First-principles data

crystal, space group, system, method, remark, top zone-centre optical mode [cm-1], experiment
hexagonal AlInO3, "P63/mmc, #194", +2% (10-10) biaxial strain, DFT-PBE, without LO-TO splitting, 693, -
rock-salt lead telluride, "Fm-3m, #225", under uniaxial strain of +2.4% in the [001] direction, DFT-r2SCAN, without LO-TO splitting, 30, "unstrained PbTe (rock salt, Fm-3m): highest zone-centre phonon = 18 cm⁻¹ (5 K, optical spectroscopy)"
orthorhombic SiSn, "Pmma, #51", -, DFT (LDA), without LO-TO splitting, 418, -
rhombohedral Ge2MgO6Zn, "R3, #146", -, r²SCAN+rVV10, without LO-TO splitting, 716, -
rock-salt magnesium sulfide, "Fm-3m, #225", +2.25% biaxial (111) strain at constant perpendicular cell length, DFT-PBEsol, without LO-TO splitting, 213, unstrained MgS (Fm-3m): highest zone-centre phonon = 240 cm⁻¹ (infrared spectroscopy)
trigonal Al3Pt2, "P-3m1, #164", -2.4% (0001) biaxial strain, MACE-MPA-0 (machine-learned potential), without LO-TO splitting, 339, -
hcp Au, P63/mmc, -, PET-MAD-S 1.6 (machine-learned potential), without LO-TO splitting, 129, -
monoclinic Al2Ga2NP3, "Pm, #6", -, DFT-PBE, without LO-TO splitting, 557, -
CeNi4Cd, F-43m, -1.5% uniaxial strain along [001], DFT-PBE, without LO-TO splitting, 286, -
cubic MgO8Pt6Zn, "Pm-3, #200", -, MACE-MPA-0 (machine-learned potential), without LO-TO splitting, 551, -
HfNF, F-43m, -, DFT (LDA), without LO-TO splitting, 566, -
Zn2AsBr, R3m, +0.75% shear strain between [0001] and [1-100], DFT (LDA), without LO-TO splitting, 269, -
B1 hafnium nitride, -, -, revPBE, without LO-TO splitting, 476, -
orthorhombic AlAsIn2Sb2, "Imm2, #44", -4.5% (001) biaxial strain, SevenNet-0 (machine-learned potential), without LO-TO splitting, 310, -
Si2N2O, Cmc21, -1% uniaxial strain along [001], DFT-PBEsol, without LO-TO splitting, 1059, -
tetragonal BiOCl, P4/nmm, "+4.5% uniaxial strain along [110], other dimensions held", MACE-MPA-0+D3(BJ) (machine-learned potential), without LO-TO splitting, 452, -
hexagonal MoNi6Si6, "P6/mmm, #191", -1.2% (0001) biaxial strain, DFT-PBE, without LO-TO splitting, 470, -
monoclinic Cl3Si, "C2/m, #12", sheared by +6.75% between the [010] and [100] axes, rev-vdW-DF2, without LO-TO splitting, 598, -
hexagonal gallium nitride (GaN), "P63/mmc, #194", -, DFT-PBE, without LO-TO splitting, 571, GaN (F-43m): highest zone-centre phonon = 552 cm⁻¹
ZnSnO2, P4mm, -, PBE+D3, without LO-TO splitting, 521, -
Cd2BeS2Se, P3m1, -, PET-OMat-S (machine-learned potential), without LO-TO splitting, 528, -
2H delafossite copper indium oxide, -, sheared by +3.6% between the [11-20] and [0001] axes, DFT-r2SCAN, without LO-TO splitting, 722, "unstrained CuInO2 (3-layer polytype, R-3m): highest zone-centre phonon = 678 cm⁻¹ (powder, Raman)"
tetragonal Cu2HfS4Zn, "I-4, #82", -, PET-OMAD-S (machine-learned potential), without LO-TO splitting, 373, -
hexagonal NSb3Te3, "P-62m, #189", -, PET-OMat-S (machine-learned potential), without LO-TO splitting, 715, -
orthorhombic CGeSnTi, "Pmm2, #25", -, DFT-PBE, without LO-TO splitting, 568, -
BaCaNI, Pmm2, -, DFT-PBE, without LO-TO splitting, 397, -
α-cesium chloride, -, -, DFT (LDA), without LO-TO splitting, 112, "CsCl (Pm-3m): highest zone-centre phonon = 101 cm⁻¹ (film, far-infrared transmission)"
cubic tungsten trisulfide (WS3), "Pm-3m, #221", +1.5% (001) biaxial strain, GFN1-xTB (tight binding), without LO-TO splitting, 430, -
trigonal tellurium, -, -, PET-OMat-S+D3(BJ) (machine-learned potential), without LO-TO splitting, 135, highest zone-centre phonon = 141 cm⁻¹ (Raman at room temperature)
GaAl2As3, I-4m2, +2% uniaxial strain along [001], PET-MAD-S 1.6 (machine-learned potential), without LO-TO splitting, 388, -
tetragonal AsGaPt6, "P4/mmm, #123", -, PET-OMAD-S (machine-learned potential), without LO-TO splitting, 182, -
Hf5ZrN6, P-6m2, -, MACE-MPA-0 (machine-learned potential), without LO-TO splitting, 588, -